Calculated properties

[PBEsol] B₄PAsSb₂ in #156 (remark: without LO-TO splitting): top optical phonon = 746 cm-1
[PET-OMAD-S (machine-learned potential)] cadmium telluride (CdTe), -0.75% biaxial strain in the (001) plane (remark: without LO-TO splitting): top optical phonon = 146 cm-1; vs lab value: unstrained CdTe (F-43m): highest zone-centre phonon = 141 cm⁻¹ (Raman scattering)
[PET-OMat-S (machine-learned potential)] V2C in Fd-3m (remark: without LO-TO splitting): top optical phonon = 767 cm-1
[SevenNet-0 (machine-learned potential)] HfNbO4 in P21/c (remark: without LO-TO splitting): top optical phonon = 611 cm-1